Simulation summary

Task: estimate the PBEsol+SOC result for stannite-type silver zinc tin sulfide.
Answer: calculated band gap 0.2 eV

Task: estimate the PBEsol+DMFT result for HfTiVTe6 in P3m1 (-1.6% biaxial strain in the (0001) plane).
Answer: calculated band gap 0.0 eV

Task: estimate the HSE06 result for tetragonal TiPd₂ in I4/mmm (under 20 GPa).
Answer: calculated band gap 0.0 eV

Task: estimate the HSE06 result for C12H20CoN2O12 in C2/m (at 0.5 GPa).
Answer: calculated band gap 3.2 eV

Task: estimate the HSE03 result for trigonal TiVMn₄ in P3̄m1.
Answer: calculated band gap 0.0 eV

Task: estimate the HISS+SOC result for rhombohedral CBrN in R3m.
Answer: calculated band gap 7.4 eV

Task: estimate the PBEsol result for rhombohedral Ag₆SeO₆ in R3̄.
Answer: calculated band gap 0.0 eV

Q: What does BLYP give for hexagonal La₂PtAs₂ in P6₃/mmc?
A: The calculated band gap is 0.0 eV.

As measured, Ta2O5 (phase not stated) has a band gap of 3.9 eV.
Task: estimate the HSE06 result for B-tantala in C2/c.
Answer: calculated band gap 4.7 eV

Q: What does rev-vdW-DF2 give for trigonal NbMo₂S₄Se₂ in P3m1?
A: The calculated band gap is 0.0 eV.

Q: What does HSE06 give for rhombohedral ordered Bi₂S₀.₅Se₀.₅Te₂ in R3m (+2% [112̄0] uniaxial strain, lateral dimensions fixed)?
A: The calculated band gap is 0.5 eV.

Task: estimate the MS-B86bl result for trigonal ordered Hf₀.₅Ti₁.₅Sn in P3̄m1.
Answer: calculated band gap 0.0 eV

Task: estimate the evGW0@r2SCAN result for C2H12B2N2 in P21/c.
Answer: calculated band gap 9.4 eV

Task: estimate the PBEsol result for orthorhombic ordered Sr₆AgIn₀.₅Ga₀.₅ in Cmmm.
Answer: calculated band gap 0.0 eV

Task: estimate the r2SCANh result for monoclinic Cd₃ZnHg₂O₆ in C2/m (33% unlike-species pairs, C2/m ordering).
Answer: calculated band gap 1.4 eV

Task: estimate the PBEsol result for COTe in R3m.
Answer: calculated band gap 2.7 eV

Task: estimate the HSE06 result for orthorhombic In₃P₂As in Immm.
Answer: calculated band gap 0.0 eV

Task: estimate the TPSSh result for triclinic AgCdInSe₃ in P1 (71% unlike-species pairs, Cm ordering).
Answer: calculated band gap 0.6 eV

Q: What does HSE06 give for tetragonal Pd₂NiIn in P4/mmm?
A: The calculated band gap is 0.0 eV.

Q: What does SCAN give for a 2D slab of ordered Sb₂S₁.₅Se₁.₅ (isotropic in-plane strain of +4%)?
A: The calculated band gap is 1.0 eV.

When unstrained SiC (8-layer polytype, P63mc) is measured, the band gap is 2.8 eV (optical).
Task: estimate the CAM-B3LYP result for 8H-SiC in P63mc (+1.8% shear strain between [11-20] and [1-100]).
Answer: calculated band gap 5.8 eV

Q: What does WC give for tetragonal FeGaAl in I4mm (under 4 GPa)?
A: The calculated band gap is 0.0 eV.

Task: estimate the r²SCAN result for hexagonal HgZn₅ in P6̄2m.
Answer: calculated band gap 0.0 eV

Q: What does r²SCAN give for triclinic AlBrI₂ in P1̄?
A: The calculated band gap is 3.7 eV.

Q: What does PBEsol give for Pb2CdH6 in I4/mmm?
A: The calculated band gap is 0.0 eV.

Q: What does HSE06 give for cubic Pb₂FeAsO₆ in Fm3̄m (remark: not the ground state)?
A: The calculated band gap is 1.8 eV.

Task: estimate the HSE06 result for monoclinic TaCu₅ in C2/m.
Answer: calculated band gap 0.0 eV

Task: estimate the HSE12 result for monoclinic C₁₀H₂I₂O₂S₂ in P2₁/c (under 4.5 GPa).
Answer: calculated band gap 1.1 eV

Q: What does HSE03 give for orthorhombic TiNbW₂Al₁₂ in Pmmm ([100] axis strained uniaxially by +1.5%)?
A: The calculated band gap is 0.0 eV.

Q: What does GLLB-SC give for monoclinic CsTaAs₂O₈ in C2/m (under biaxial strain of +1% in the (010) plane, other dimensions fixed)?
A: The calculated band gap is 6.0 eV.

Task: estimate the r²SCAN result for trigonal Pb₆SSe₄Te in P3m1.
Answer: calculated band gap 0.7 eV

Task: estimate the TPSSh result for triclinic Fe₂As₂N₃Br₃ in P1 (same cell size and shape as Fe₂P₂N₃Br₃).
Answer: calculated band gap 1.5 eV